Simulation summary

rutile GeO2, -1.2% (001) biaxial strain by GGA-PBEsol → frequency of the lowest Γ-point optical mode (negative values denote imaginary frequencies) 147.5 cm^-1, ε_∞ (isotropic average) 4.359, long-wavelength index of refraction (isotropic average) 2.088 [measured: unstrained GeO2 (P42/mnm): electronic permittivity 4.4 (along c); unstrained GeO2 (tetragonal, rutile, P42/mnm): refractive index 2.05]
orthorhombic TiOCl (Pmmn), -1.5% (001) biaxial strain by r2SCAN+D3(BJ) → V/N 16 Å³/atom [measured: unstrained TiOCl (Pmmn): volume 17.14 Å³/atom (diffraction)]
YV4Mn3O12 (C2/m) by r²SCAN → magnetization M 0.1 μ_B/atom
orthorhombic Co3NiSi8 (Pmmm) by LDA → formation energy from the elements -0.6 eV per atom